DFT results

1. cubic CsSe2O6 [Fd-3m, no. 227]: GGA-PBE (remark: without LO-TO splitting) maximum zone-center phonon frequency (no LO-TO splitting) 509 cm-1
2. rhombohedral PbAs2S2Te2 [R-3m, no. 166]: DFT-LDA (remark: without LO-TO splitting) maximum zone-center phonon frequency (no LO-TO splitting) 256 cm-1
3. fluorite PrO2: GGA-PBEsol (remark: without LO-TO splitting) maximum zone-center phonon frequency (no LO-TO splitting) 435 cm-1
4. tetragonal barium aluminum tantalate (Ba2AlTaO6) [P4/mmm, no. 123]: DFT-LDA (remark: without LO-TO splitting) maximum zone-center phonon frequency (no LO-TO splitting) 717 cm-1
5. Li2InAlSe4 [I-4]: PET-MAD-S 1.6 (machine-learned potential) (remark: without LO-TO splitting) maximum zone-center phonon frequency (no LO-TO splitting) 361 cm-1
6. trigonal niobium disulfide (NbS2) [P-3m1, no. 164]: PBE+D3(BJ) (remark: without LO-TO splitting) maximum zone-center phonon frequency (no LO-TO splitting) 406 cm-1 [measured: NbS2 (3-layer polytype, R3m): highest zone-centre phonon = 450 cm⁻¹ (Raman spectroscopy)]
7. tetragonal lead phosphide (Pb4P) [I4/mmm, no. 139]: PET-MAD-S 1.6 (machine-learned potential) (remark: without LO-TO splitting) maximum zone-center phonon frequency (no LO-TO splitting) 125 cm-1
8. trigonal indium gallium aluminum arsenide (In3Ga3Al2As8) [P3m1, no. 156]: PET-OMat-S (machine-learned potential) (remark: without LO-TO splitting) maximum zone-center phonon frequency (no LO-TO splitting) 348 cm-1